{"formula": "Rh3PS4", "sg": "Cc", "xc": "r²SCAN", "modulus of rigidity (G) [GPa]": 86, "elastic modulus [GPa]": 217}
{"formula": "Br3 Mo1", "sg": "No. 167", "experiment": "Br3 Mo1 (phase not stated): formation enthalpy = -284 kJ/mol (298 K)", "xc": "r²SCAN+rVV10", "formation energy per atom [eV/atom]": -0.67}
{"formula": "Mo2 Ni5 Ta12", "sg": "No. 22", "xc": "r²SCAN", "largest local moment [μB]": 0.56, "saturation magnetization [T]": 0.06, "magnitude of the spin polarisation P at the Fermi energy [%]": 5, "magnetic energy difference ΔE = E_other − EFM (lowest-energy other order) [meV per magnetic atom]": 0.0}
{"formula": "RbCrCl3", "sg": "Pm-3m", "xc": "r²SCAN+U+rVV10", "largest local moment [μB]": 3.56, "saturation magnetization [T]": 0.38, "magnitude of the spin polarisation P at the Fermi energy [%]": 100, "magnetic energy difference ΔE = E_other − EFM (lowest-energy other order) [meV per magnetic atom]": 94}
{"formula": "Ba2 Rb2 Te3", "sg": "No. 199", "xc": "r²SCAN+rVV10", "magnetic moment [μ_B/atom]": 0.00}
{"formula": "Al3 Fe3 Lu2 Y1", "sg": "No. 166", "xc": "r²SCAN", "formation energy per atom [eV/atom]": -0.30}
{"formula": "Cu2WSe4", "sg": "I-42m", "xc": "HSE06+D3", "magnetic moment [μ_B/atom]": 0.00}
{"formula": "Ag1 Cl2 N2", "sg": "No. 62", "xc": "GGA-PBEsol", "calculated lowest direct bandgap [eV]": 0.31}
{"formula": "As2 Cs1 Na1 Pd1", "sg": "No. 63", "xc": "HSEsol", "calculated lowest direct bandgap [eV]": 1.48, "calculated density [g/cm^3]": 5.15, "formation energy with respect to competing phases [meV/atom]": -9}
{"formula": "MgFe2F7", "sg": "P1", "xc": "r²SCAN+U", "remark": "the magnetic order is undecided", "largest local moment [μB]": 4.01, "saturation magnetization [T]": 0.50, "magnetic energy difference ΔE = E_other − EFM (lowest-energy other order) [meV per magnetic atom]": -24.3}
{"formula": "Hf1 Si1 Ta1", "sg": "No. 189", "xc": "r²SCAN", "formation energy per atom [eV/atom]": -0.65}
{"formula": "ScCo3C", "sg": "P63/mmc", "xc": "r²SCAN", "magnetic moment [μ_B/atom]": 0.02}
{"formula": "Mn1 S1 Se1", "sg": "No. 31", "xc": "r²SCAN", "atomic volume [Å^3/atom]": 20.5}
{"formula": "Co1 Ni1 Y1", "sg": "No. 74", "xc": "r²SCAN", "magnetic moment [μ_B/atom]": 0.00}
{"formula": "O1 Pb1", "sg": "No. 129", "experiment": "formation enthalpy = -219 kJ/mol (α, tetragonal)", "xc": "GGA-PBE", "formation energy per atom [eV/atom]": -1.09}
{"formula": "ZrIr3B4", "sg": "P63/m", "xc": "GGA-PBE", "magnetic moment [μ_B/atom]": 0.00}
{"formula": "F7 Mn1 Tl1 Zr1", "sg": "No. 63", "xc": "r²SCAN+U+rVV10", "formation energy per atom [eV/atom]": -3.33}
{"formula": "Be4 F6 O1", "sg": "No. 186", "xc": "a switching path (energies and Berry phases in r²SCAN+rVV10)", "intrinsic coercive electric field Ec [MV/cm]": 96.3}
{"formula": "F6 Ti1 V1", "sg": "No. 225", "xc": "PBE0", "magnetic moment [μ_B/atom]": 0.00}
{"formula": "Au1 Sb1 Te1", "sg": "No. 15", "xc": "r²SCAN+rVV10", "formation energy per atom [eV/atom]": -0.12}
{"formula": "Pt2 Se3 Tl1", "sg": "No. 164", "xc": "HSE", "calculated lowest direct bandgap [eV]": 0.86}
{"formula": "Ni2 O4 Pt1", "sg": "No. 74", "xc": "r²SCAN+U", "formation energy per atom [eV/atom]": -0.97}
{"formula": "orthorhombic SrCeO3", "experiment": "formation enthalpy = -1687 kJ/mol (298.15 K, solution calorimetry in HCl + KI)", "xc": "r²SCAN", "formation energy per atom [eV/atom]": -3.43}
{"formula": "La1 Rb1 S2", "sg": "No. 166", "case": "start: r²SCAN", "xc": "G0W0@r²SCAN", "smallest direct energy gap from single-shot GW with r²SCAN orbitals and eigenvalues [eV]": 4.37, "offset of the smallest direct gap above the band gap in G0W0 starting from r2SCAN [eV]": 0.27}
{"formula": "Co2 Na1 O4 Rb1", "sg": "No. 82", "xc": "r²SCAN", "largest local moment [μB]": 2.60, "saturation magnetization [T]": 0.00, "magnetic energy difference ΔE = E_other − EFM (lowest-energy other order) [meV per magnetic atom]": -199}
{"formula": "Ba1 O6 Ta2", "sg": "No. 193", "xc": "GGA-PBE", "atomic volume [Å^3/atom]": 16.0}
{"formula": "NbSe2I2", "sg": "C2/m", "xc": "r²SCAN+D4", "atomic volume [Å^3/atom]": 30.9}
{"formula": "Sb3 Zr5", "sg": "No. 193", "xc": "r²SCAN", "magnetic moment [μ_B/atom]": 0.17}
{"formula": "InSBr", "sg": "P21/m", "xc": "DD-RSH-CAM with spin-orbit coupling", "calculated smallest vertical gap relative to the band gap Eg, both from DD-RSH-CAM [eV]": 0.08}
{"formula": "Fe4 Ir8 Mn1", "sg": "No. 8", "xc": "r²SCAN", "largest local moment [μB]": 3.42, "saturation magnetization [T]": 0.18, "magnitude of the spin polarisation P at the Fermi energy [%]": 15, "magnetic energy difference ΔE = E_other − EFM (lowest-energy other order) [meV per magnetic atom]": -55}
{"formula": "ramsdellite MnO2", "experiment": "MnO2 (pyrolusite, P42/mnm): band gap = 0.25 eV", "xc": "HSE", "calculated band gap [eV]": 3.07}
{"formula": "wolframite-type GaTaO4", "experiment": "band gap = 4.61 eV (powder, diffuse reflectance)", "xc": "an optimally tuned hybrid with spin-orbit coupling", "calculated band gap [eV]": 5.74}